First-principles data

Calculations on Ca2Li5Al2 [P4/mmm] with PET-OMAD-S (machine-learned potential) yield a formation energy of 0.01 eV/atom.
Calculations on BaV3O8 [C2/m] (-1% biaxial strain in the (001) plane) with DFT-r2SCAN yield a volume of 14.9 Å³/atom.
With mBEEF, we obtain for AgNi<sub>8</sub>In<sub>3</sub> [R3m] (+1.5% biaxial strain in the (10-10) plane) a calculated band gap of 0.00 eV.
Calculations on SC16 GaAs [Pa-3] with GFN1-xTB (tight binding) yield a volume of 22.1 Å³/atom. As measured, GaAs (F-43m) has a volume of 22.59 Å³/atom (diffraction).